r2SCAN run on chalcopyrite CuGaSe2 in I-42d, (110) surface finished: ionization potential = 5.28 eV
HSEsol run on Ba4In2Te2S5 in #127 finished: net magnetic moment = 0.00 μB per atom
r2SCAN+rVV10 run on Cd4ZnTe5 in R3m, (11-20) surface finished: ionization potential = 5.51 eV
G0W0 from r2SCAN, with spin-orbit coupling where it matters, at 300 K run on Ag2ZnSiTe4 in #82 finished: density-of-states mass of the electrons by G0W0 = 0.12 mₑ
r2SCAN run on DyRu2Si2 in #139 finished: density = 8.48 g/cm³, energy above competing phases = -171 meV/atom, states at Fermi level = 0.42 per eV per atom
r2SCAN run on YPt2In(10-16) slab in #194 finished: surface energy = 1.32 J/m²
r2SCAN run on RbAu4In6 in P-6m2 finished: density = 9.99 g/cm³, energy above competing phases = 4 meV/atom, cohesive energy = 2.95 eV/atom, states at Fermi level = 0.32 per eV per atom
r2SCAN run on Ni3InH in #221 finished: shear modulus = 80 GPa, Young's modulus = 210 GPa
r2SCAN run on YFe2Al10 in #63 finished: net magnetic moment = 0.00 μB per atom
r2SCAN+rVV10 run on cubic Rb3Bi(111) slab (remark: may be polar) finished: surface energy = 0.33 J/m²
r2SCAN run on Tb4CoAg in F-43m finished: formation energy = -0.18 eV per atom
r2SCAN run on barium disilicate (BaSi2O5) in #64 finished: volume = 11.2 Å³ per atom [experiment: BaSi2O5 (Pnma): volume 15.05 Å³/atom (diffraction)]
r2SCAN+U run on Li4V7O12 in #2 finished: formation energy = -2.44 eV per atom
r2SCAN run on AgFeV2O7 in P-1, (010) surface finished: ionization potential = 6.58 eV
r2SCAN run on Ag6Au7(11-20) slab in #166 finished: surface energy = 0.87 J/m²
PBEsol run on La2YSb2 in #127 finished: formation energy = -1.07 eV per atom
HSE06 run on Bi3AsTe6 in #160 finished: calculated band gap = 0.68 eV
PBEsol run on La5Bi4Se in Immm finished: shear modulus = 30 GPa, Young's modulus = 77 GPa
r2SCAN run on MnNb2O6 in Pbcn finished: formation energy = -2.76 eV per atom
HSE06 run on Sr2Ca2Bi2O in #139 finished: net magnetic moment = 0.00 μB per atom
r2SCAN+rVV10 run on In2BiAs in I-42d finished: volume = 32.6 Å³ per atom
r2SCAN+rVV10 run on Cu2CdSnTe2Se2 in #42 finished: formation energy = -0.32 eV per atom
r2SCAN run on Zr2TaC3 in #71 finished: mean ε2 of the transitions between bands from 800 to 2500 nm = 7.9, mean absorption of a small sphere in water from 700 to 1350 nm = 14.0 μm² per μm³, mean absorption of a small sphere in water from 400 to 700 nm = 10.7 μm² per μm³
r2SCAN run on elpasolite Rb2KGaF6 in Fm-3m finished: bulk modulus = 43 GPa